Computed values

2H-silicon carbide, -1% strain applied along the [0001] axis by DFT-LDA (remark: without LO-TO splitting) => top zone-centre optical mode 863 cm^-1; vs expt.: unstrained SiC (3C (zinc blende), F-43m): highest zone-centre phonon 797.5 cm⁻¹ (292 K, FTIR reflectance)